First-principles data

Measurements on ZrSSe (P-3m1) find a band gap of 1.46 eV (single crystal, n-type, approximate). According to SCAN, ZrSSe in P3m1 has a calculated bandgap energy of 0.75 eV.

At the PBE+D3(BJ) level, an ultrathin sheet of SeTeW in P$\bar{3}$m1, trigonal (3 ML) (remark: doubtful) shows an E$_{vac}$ − E$_{VBM}$ of 4.07 eV.

According to HSE06+D3(BJ), AlAs$_{3}$GaIn$_{2}$Sb in Pmm2, orthorhombic has a calculated bandgap energy of 0.95 eV.

At the GGA-PBE level, a neutral nitrogen vacancy defect in HfMoN$_{2}$ (hafnium molybdenum nitride) in P3m1, trigonal (pure-element reservoirs, 36-atom supercell) (remark: doubtful: it includes the strain energy of another functional's geometry) shows an energy of formation of 0.57 eV.

At the r²SCAN level, a chromium dopant on a molybdenum site in ordered W$_{0.5}$Mo$_{0.5}$S$_{2}$ in P$\bar{6}$m2, hexagonal (1 out of 4) (remark: doubtful: it includes the strain energy of another functional's geometry) shows an energy of substitution of 1.26 eV.

At the PET-OMat-S (machine-learned potential) level, intermetallic FeCoPt$_{2}$ in Pmmm, orthorhombic shows an isotropic shear modulus μ (Hill approximation) of 130.8 GPa, a Hill-averaged Young's modulus of 235.9 GPa, a Poisson's ratio from the Hill-averaged bulk and shear moduli of -0.098, a longitudinal sound velocity v$_{l}$ (polycrystalline) of 3.875 km/s, a polycrystalline shear wave velocity of 2.859 km/s and an elastic Debye temperature θ$_{D}$ of 388.8 K.

According to r²SCAN, InGaAlP$_{3}$ (indium gallium aluminum phosphide) in Imm2, orthorhombic has a harmonic mean of the directional hole effective masses of 0.263 m₀, an isotropic shear modulus μ (Hill approximation) of 45.98 GPa and a Hill-averaged Young's modulus of 116.1 GPa.

At the GGA-PBE level, an aluminum dopant on a magnesium site (site 1 of 3) in CaMg$_{7}$Si$_{4}$ (calcium magnesium silicide) in P$\bar{4}$3m, cubic (1 out of 14) shows a lattice constant a of 6.444 Å, a mean dopant-site bond length (CN = 4) of 2.680 Å and a volume change per atom of -1.024 %.

At the GGA-PBE level, the (100) face of Rb$_{3}$PtO$_{2}$ (rubidium platinum oxide) in P4$_{2}$/mnm, tetragonal (6.5 Å thick layer) shows a γ$_{surf}$ of 0.35 J/m^2.

According to MACE-MPA-0+D3(BJ) (machine-learned potential), ordered Cd$_{0.5}$Zn$_{0.5}$Te (010) in Cm, monoclinic (4.4 Å thick layer) has a γ$_{surf}$ of 0.33 J/m^2.

At the optB88-vdW level, K4Sb2O5 in Amm2 shows an E$_{form}$ of -1.65 eV atom⁻¹.

At the MACE-MPA-0 (machine-learned potential) level, MoWCr$_{2}$Si$_{8}$ (molybdenum tungsten chromium silicide) in P$\bar{1}$, triclinic shows a polycrystalline shear wave velocity of 5.016 km/s and an elastic Debye temperature θ$_{D}$ of 704.1 K.

In the lab, GeS (Pnma) shows a = 10.481, b = 3.646, c = 4.299 Å (diffraction, on the paper's own axes). According to rev-vdW-DF2, orthorhombic germanium monosulfide has a lattice constant a of 10.60 Å, a b of 3.687 Å and a lattice constant c of 4.279 Å.

According to GGA-PBE, a neutral germanium antisite on the beryllium site (5-fold site) in CaBe$_{2}$Ge$_{2}$ (calcium beryllium germanide) in P4/nmm, tetragonal (pure-element reservoirs, 30-atom supercell) has an energy of formation of 1.26 eV.

According to Tersoff (force field), CSi$_{3}$ in R3m, rhombohedral has an average volume per atom of 14.5 A^3/atom.

At the HSE06@PBE level, a neutral oxygen vacancy defect (site 5 of 8) in Zn$_{2}$InAl$_{3}$O$_{8}$ (zinc indium aluminum oxide) in P1, triclinic (28-site supercell) shows a calculated largest eigenvalue gap in the neighborhood of the Fermi level of 3.035 eV and a calculated highest occupied to lowest unoccupied eigenvalue gap of 3.035 eV.

According to PBEsol+D3, a sheet of AgBiPCl in R3m (1 layer) (remark: doubtful) has a workfunction of 3.75 eV.

At the r2SCAN+SOC level, Cs2ZrPAs in Immm shows a calculated bandgap energy of 0.00 eV.

At the vdW-DF level, ilmenite-type zinc metagermanate (11$\bar{2}$0) in R$\bar{3}$, rhombohedral (10.0 Å thick layer) (remark: doubtful: it includes the strain energy of another functional's geometry) shows a γ$_{surf}$ of 1.26 J/m^2.

According to GGA-PBEsol, the neutral carbon interstitial in TaNb$_{2}$N$_{3}$ (tantalum niobium nitride) in P$\bar{6}$m2, hexagonal (24-site supercell) has a largest host-atom relaxation distance of 0.700 Å.

According to GGA-PBEsol, TaMo$_{3}$N$_{4}$ (tantalum molybdenum nitride) in P$\bar{3}$m1, trigonal has a bulk modulus of 374 GPa.

At the r²SCAN level, Li (lithium metal) in P$\bar{3}$m1, trigonal shows an average DOS within approximately ±0.4 eV of the Fermi level of 0.431 states/eV per atom.

According to GGA-PBEsol, the (001) face of ThGeO$_{4}$ (thorium germanate) in I4$_{1}$/a, tetragonal (8.6 Å thick layer) has an E$_{vac}$ − E$_{VBM}$ of 6.79 eV.

According to GGA-PBEsol, Ba$_{2}$PtAuAs$_{2}$ (barium platinum gold arsenide) in P$\bar{6}$m2, hexagonal has a lattice constant a of 4.399 Å and a lattice constant c of 9.372 Å.

According to GGA-PBE, bcc molybdenum (111) (4.6 Å thick layer) has an average nearest-neighbor distance of 2.466 Å, a z$_{max}$ − z$_{min}$ of the slab's atomic positions of 3.116 Å and a min. internuclear distance of 2.404 Å.

At the MACE-MPA-0 (machine-learned potential) level, the (110) surface of half-Heusler HfNiSn in F-43m (4.3 Å film) shows a γ$_{surf}$ of 1.58 J/m^2.

When Cs2SiF6 (Fm-3m) is measured, the volume is 19.52 Å³/atom (diffraction). At the r²SCAN level, Cs$_{2}$SiF$_{6}$ (cesium fluorosilicate) in Fm$\bar{3}$m, cubic shows an average volume per atom of 19.5 A^3/atom.

According to PBE+D3(BJ), S$_{5}$SeSn$_{3}$ in R3, rhombohedral has an E$_{form}$ of -0.52 eV atom⁻¹.

At the r²SCAN level, HfTh3Pd12 in P-3m1 shows an average DOS within approximately ±0.4 eV of the Fermi level of 0.214 states/eV per atom.

According to GGA-PBEsol, intermetallic FeCo$_{5}$ (001) in P2/m, monoclinic (6.0 Å thick layer) has a total magnetic moment per atom of 1.87 μ_B/atom.

According to DFT-LDA, an ultrathin sheet of SSeTi in P3m1, trigonal (1L) has a workfunction of 5.73 eV.

According to r²SCAN, a neutral titanium vacancy defect in a sheet of TiS$_{2}$ (titanium disulfide) (48-site supercell) has a workfunction of 6.42 eV.